Simulation summary

Task: estimate the r²SCAN-L result for wurtzite magnesium telluride.
Answer: mean atomic volume 33.3 A^3/atom
In experiments on MgTe (P63mc), the volume is 33.00 Å³/atom (diffraction).

Task: estimate the DFT-HSE06 result for rocksalt holmium mononitride.
Answer: mean atomic volume 14.2 A^3/atom
As measured, it has a volume of 14.44 Å³/atom (diffraction).

Q: What does PET-OMat (a learned potential that was trained on PBE), at its own relaxed structure and not DFT's give for alpha-Sn₂Pd?
A: The mean atomic volume is 22.5 A^3/atom.
As measured, it has a volume of 21.37 Å³/atom (diffraction).

Q: What does r²SCANh give for rocksalt europium(II) telluride?
A: The mean atomic volume is 36.1 A^3/atom.
As measured, it has a volume of 35.68 Å³/atom (diffraction).

Q: What does BEEF-vdW give for KAsSe₂ (Cc, No. 9)?
A: The mean atomic volume is 34.4 A^3/atom.
In the lab, KAsSe2 (P1) shows a volume of 30.79 Å³/atom (diffraction).

Q: What does BEEF-vdW give for cubanite (CuFe2S3) (Pnma)?
A: The mean atomic volume is 18.8 A^3/atom.
Experiment gives it a volume of 18.58 Å³/atom (diffraction).

Task: estimate the BEEF-vdW result for monoclinic HfO2 (P21/c).
Answer: mean atomic volume 11.9 A^3/atom
When it is measured, the volume is 11.53 Å³/atom (diffraction).

Task: estimate the DFT-HSE06 result for TlBiTe2 (R-3m).
Answer: mean atomic volume 35.3 A^3/atom

Q: What does vdW-DF2 give for hexagonal Laves phase zirconium dialuminide?
A: The mean atomic volume is 18.2 A^3/atom.

Task: estimate the RPBE result for V₄Ba₂Te₃O₁₈ (C2/c, No. 15) (remark: it relaxed far from the starting structure).
Answer: mean atomic volume 18.1 A^3/atom
In the lab, V4Ba2Te3O18 (C2/c) shows a volume of 15.09 Å³/atom (293 K, diffraction).

Q: What does DFT-PBEsol give for Bi₂SrO₆ (P3̄1m, No. 162)?
A: The mean atomic volume is 16.0 A^3/atom.
In the lab, it shows a volume of 15.77 Å³/atom (diffraction).

Q: What does rev-vdW-DF2 give for C15 LaRh2 (Fd-3m)?
A: The mean atomic volume is 18.6 A^3/atom.
Measurements on it find a volume of 18.49 Å³/atom (diffraction).